Task: estimate the HSE result for a free-standing 2D crystal of InS.
Answer: calculated band gap Eg 2.60 eV

Q: What does GGA-PBE give for the (100) surface of CGeSi4 (Imm2) (7.2 Å film)?
A: The calculated band gap Eg is 0.00 eV.

Task: estimate the GGA-PBEsol result for a (001) slab of α-cristobalite GeO2 (No. 92) (5.5 Å thin film).
Answer: calculated band gap Eg 2.13 eV
As measured, bulk GeO2 (rutile, P42/mnm) has a band gap of 4.6 eV (single crystal, spectroscopic ellipsometry).

Task: estimate the GGA-PBEsol result for Cd3HgZnTe5 (No. 1).
Answer: calculated band gap Eg 0.39 eV

Q: What does LDA give for a (100) slab of LaAlO3 (No. 140) (8.1 Å thin film)?
A: The calculated band gap Eg is 3.64 eV.
When bulk LaAlO3 (perovskite, R-3c) is measured, the band gap is 5.6 eV.

Q: What does GGA-PBE give for a (001) slab of diamond-cubic Ge (hydrogen-terminated film, 4.3 Å thick)?
A: The calculated band gap Eg is 2.04 eV.

Q: What does PBE0 give for MgZnCl4 (No. 12)?
A: The calculated band gap Eg is 6.66 eV.

Task: estimate the GGA-PBE result for the (11-20) surface of K4ZnP2 (R-3m) (11.3 Å film).
Answer: calculated band gap Eg 0.56 eV

Task: estimate the GGA-PBEsol result for the (001) surface of Cr2VAs2I2 (C2/m) (12.2 Å film).
Answer: calculated band gap Eg 0.00 eV

Q: What does HSE06@PBE give for CsKMg2F6 (No. 225)?
A: The calculated band gap Eg is 8.83 eV.

Task: estimate the GGA-PBE result for columbite TiO2.
Answer: calculated band gap Eg 2.63 eV
Experiment gives TiO2 (Pbcn) a band gap of 3.18 eV (powder, nanostructure, valence-loss EELS and UV-VIS diffuse reflectance).

Q: What does PBE+D3(BJ) give for In3GaN4 (No. 215)?
A: The calculated band gap Eg is 0.00 eV.

Task: estimate the HSE result for a free-standing 2D crystal of MoW2Te6.
Answer: calculated band gap Eg 1.65 eV

Task: estimate the HSE06@PBE result for a (110) slab of 3C-SiC (No. 216) (hydrogen-terminated film, 6.2 Å thick).
Answer: calculated band gap Eg 3.45 eV
Measurements on bulk SiC (F-43m) find a band gap of 2.3 eV.

Q: What does B3LYP give for Al4SbAs3 (No. 215)?
A: The calculated band gap Eg is 2.05 eV.

Q: What does GGA-PBE give for a (010) slab of GeSi2N4 (No. 11) (4.4 Å thin film)?
A: The calculated band gap Eg is 0.66 eV.

Q: What does GGA-PBEsol give for the (010) surface of In2GaP2As (Imm2) (6.1 Å film)?
A: The calculated band gap Eg is 0.39 eV.

Q: What does PBE0@PBE give for InGa5As6 (No. 8)?
A: The calculated band gap Eg is 1.50 eV.

Q: What does HSE give for LiScNCl (No. 160)?
A: The calculated band gap Eg is 4.85 eV.

Task: estimate the PBE+D3(BJ) result for a free-standing 2D crystal of TaSeTe (No. 160) (2-layer slab).
Answer: calculated band gap Eg 0.00 eV

Q: What does HSE give for a (11-20) slab of Sr2PH (No. 156) (8.8 Å thin film)?
A: The calculated band gap Eg is 1.88 eV.

Q: What does LDA give for a (100) slab of Al2SeS (No. 31) (9.4 Å thin film)?
A: The calculated band gap Eg is 0.99 eV.

Q: What does GGA-PBEsol give for Hf2ZrCN2 (No. 164)?
A: The calculated band gap Eg is 0.00 eV.

Task: estimate the GGA-PBEsol result for a (010) slab of TiGeO4 (No. 65) (12.9 Å thin film).
Answer: calculated band gap Eg 1.37 eV